Calculated properties

Within r2SCAN, Zr5Al2SiN (Cc) is found to have an energy of formation of -0.92 eV per atom. Y2HPO2 (Cmcm) was studied in r2SCAN+D4, where its volume equals 14.7 Å³ per atom. Fe(IO3)3 (P6_3) was studied in r2SCAN+U, where its bulk modulus equals 34 GPa. In experiments on it, the bulk modulus is 55 GPa (synchrotron powder X-ray diffraction). WSi12As6 (P-1) was studied in r2SCAN, where its energy of formation equals 0.21 eV per atom. Al2AsP (I-42d) was studied in HSE06+D3, where its calculated least direct gap equals 2.09 eV, its calculated band gap with spin-orbit coupling equals 2.03 eV, its density equals 3.17 g/cm³ and its energy above competing phases equals 3 meV/atom. Within r2SCAN, Cu2SiTe3 (Cc) is found to have a calculated least direct gap of 0.48 eV. Within r2SCAN, CuAlO2 (P63/mmc) is found to have a lattice thermal conductivity in its best direction at 300 K by the Boltzmann equation in r2SCAN of 86.12 W/(m K). Within phonons at Γ and the response to a field (r2SCAN), Ag2MgGeTe4 (I-4) is found to have a static permittivity, as AMSET was given it of 11.8 and a polar phonon's effective energy of 21 meV. Within r2SCAN, Ba6Pb10Zr5O16S10 (I4/mmm) is found to have an energy of formation of -2.31 eV per atom. Pd5SnSi (101) (P4/mmm) was studied in r2SCAN, where its surface energy equals 1.54 J/m². Within r2SCAN, Li2Ba4SrGa2P4H2S2 (Imm2) is found to have a bulk modulus of 50 GPa. Within r2SCAN, the (01-11) surface of Co4Cr2O9 (P-3c1) is found to have a surface energy of 1.98 J/m². CdZnP4 (C2) was studied in HSEsol (remark: without LO-TO splitting), where its top optical phonon equals 496 cm⁻¹. Within r2SCAN+U, Na4Cu6O5 (P31c) is found to have a net moment of 0.00 μB per atom. Within r2SCAN+rVV10, MgGa2SiAs4 (I2_12_12_1) is found to have a net moment of 0.00 μB per atom. Ca2Pt3O8 (R-3m) was studied in r2SCAN, Reuss's bound at 300 K, where its Reuss bulk modulus at 300 K by r2SCAN equals 125.9 GPa. (NS2)(AsF6) (C2/m) was studied in HSE06 with spin-orbit coupling, where its valley splitting of the valence edge in HSE06 equals 0.000 meV, its share of Rashba's pattern in the conduction edge's spins in HSE06 equals 0.00 % and its share of Rashba's pattern in the valence edge's spins in HSE06 equals 0.00 %. Within r2SCAN, PtSc6N4 (I4/mmm) is found to have a density of 5.78 g/cm³, an energy above competing phases of 49 meV/atom, a cohesive energy of 6.28 eV/atom and a states at Fermi level of 0.25 per eV per atom. HgGa4P4Se (R3m) was studied in HSE06, where its calculated band gap equals 1.63 eV. Within r2SCAN, In3O (R-3m) is found to have an energy of formation of -0.74 eV per atom. Within r2SCAN, Ba4Ga2Bi3P3 (Ama2) (wavelength: 555, thickness: 200) is found to have a least plasma energy over polarisations of 0.20 eV, a ratio of the second-greatest to the greatest of the three principal plasma energies of 0.98, a reflectance at 555 nm of 29 %, a plasmonic quality −ε1/ε2 at 555 nm of 0.00, a lightness L* of 61 and a redness a* of 1. Within r2SCAN, Cu3TaSe2S2 (Cmm2) is found to have a bulk modulus of 41 GPa. Within r2SCAN, HfAuSn (110) (F-43m) is found to have a work function of 4.46 eV. Within r2SCAN, the (20-23) surface of TaNbN2 (P63/mmc) is found to have a surface energy of 2.92 J/m². ordered In0.2Ga0.8N (Cmc2_1) was studied in HSE06, where its energy of formation equals -0.41 eV per atom. PdAu3Sb4 (P-3m1) was studied in r2SCAN, where its volume equals 23.0 Å³ per atom. Within r2SCAN, Au5Si3 (P2/m) is found to have a density of 11.36 g/cm³, a cohesive energy of 3.76 eV/atom and a states at Fermi level of 0.224 per eV per atom. K4ZnGa12P10 (I-43m) (temperature: 900, bands: hse06, carriers: electrons, doping: 19) was studied in AMSET without the carriers' screening of phonons (r2SCAN's bands fitted to HSE06's, with spin-orbit coupling), where its mobility of electrons at 900 K by AMSET equals 41 cm²/(V s), its mobility of electrons at 900 K by AMSET along the second-best axis equals 41 cm²/(V s), its share of polar phonons in the pure crystal's scattering of electrons at 900 K equals 97 %, its rate at which polar phonons scatter electrons in the pure crystal at 900 K equals 89.9 per ps, its mobility with 10¹⁹ electrons per cm³ at 900 K by AMSET equals 36 cm²/(V s) and its conductivity with 10¹⁹ electrons per cm³ at 900 K by AMSET equals 58 S/cm. Cu2Ta4O11 (C2/c) (temperature: 300) was studied in Boltzmann equation in r2SCAN+U, where its mean lattice thermal conductivity in r2SCAN+U at 300 K equals 2.16 W/(m K), its lattice thermal conductivity in its worst direction at 300 K by the Boltzmann equation in r2SCAN+U equals 1.68 W/(m K), its ratio of the best direction's lattice thermal conductivity to the worst's at 300 K by the Boltzmann equation in r2SCAN+U equals 1.77, its mean width of the phonons, as a share of their frequency, in r2SCAN+U at 300 K equals 3.8 % and its share of the lattice thermal conductivity that is tunnelling between modes at 300 K by the Boltzmann equation in r2SCAN+U equals 30.74 %. Within r2SCAN, ordered Sn0.5Ge0.5Te (Cm) is found to have a shear modulus of 17 GPa and a Young's modulus of 42 GPa. Within r2SCAN, CuBO2 (I-42d) is found to have a shear modulus of 80 GPa and a Young's modulus of 214 GPa. Within r2SCAN, YC (C2/m) is found to have a shear modulus of 23 GPa and a Young's modulus of 61 GPa.